Computed values

crystal & symmetry & case & functional & result & measured \\
\hline
rhombohedral Fe$_3$IrSi$_4$ & R3 & - & DFT (r2SCAN) & bulk modulus 195 GPa & - \\
hexagonal Bi$_2$Ge$_3$O$_9$ & P6$_3$/m & cobalt dopant on a germanium site (CoGe) & the study of a defect (r2SCAN, against HSE06's band edges) & defect's formation energy in mid-gap, under the growth that favours it 1.00 eV & - \\
Bi2Ru2O7 & Fd-3m & no spin & DFT (r2SCAN) & volume 12.4 Å³ per atom & - \\
(102)-oriented chalcopyrite GeMgP$_2$ surface & - & - & DFT (r2SCAN) & adsorption energy of whole H2 in r2SCAN -0.13 eV & - \\
orthorhombic BaO$_4$Sm$_2$ & Pnma & - & the study of doping limits (r2SCAN, against HSE06's band edges) & n-type doping limit below the conduction-band bottom -0.05 eV; p-type doping limit above the valence-band top 0.71 eV & - \\
β-InSe & - & copper dopant on an indium site (CuIn) & r2SCAN+rVV10, against HSE06's band edges & defect's acceptor level, above the valence-band top 0.54 eV; defect's deepest level, from the nearer band edge 0.54 eV; peak of the defect's emission 0.35 eV; defect's classical barrier to capture 0.10 eV & - \\
In2SbAs & P-4m2 & Sn on As's site & the study of a defect (r2SCAN+rVV10, against HSE06's band edges) & defect's formation energy in mid-gap, under the growth that favours it 0.68 eV & - \\
Na2CeO3 & C2/c & - & DFT (r2SCAN) & density 4.55 g/cm³; energy above competing phases -75 meV/atom; cohesive energy 5.11 eV/atom & - \\
tetragonal CdCrO$_4$ & I4$_1$/a & start: r²SCAN & G0W0 from r2SCAN & least direct gap by G0W0 from r2SCAN 3.17 eV; excess of the least direct gap over the band gap by G0W0 from r2SCAN 0.23 eV & - \\
triclinic Ag$_2$O$_7$P$_2$Pb & P-1 & - & DFT (r2SCAN) & volume 13.9 Å³ per atom & volume 14.17 Å³/atom (diffraction) \\
Zr2RhCu & P21/m & - & DFT (r2SCAN) & energy of formation -0.53 eV per atom & - \\
Cu2Al2Te3S & C2 & - & r2SCAN+rVV10 & density 5.04 g/cm³; energy above competing phases 33 meV/atom; cohesive energy 3.79 eV/atom & - \\
Ni8GaB15O32 & P1 & - & r2SCAN+U & shear modulus 115 GPa; Young's modulus 290 GPa & - \\
(10-10)-oriented trigonal AlO$_6$Ru$_2$ surface & P321 & - & RPBE & adsorption energy of H by RPBE -1.18 eV & - \\
(107)-oriented tetragonal AgTiZr surface & I4mm & - & DFT (r2SCAN) & surface energy 1.72 J/m² & - \\
(101)-oriented monoclinic N$_4$YZr$_3$ surface & C2/m & - & DFT (r2SCAN) & work function 1.86 eV & - \\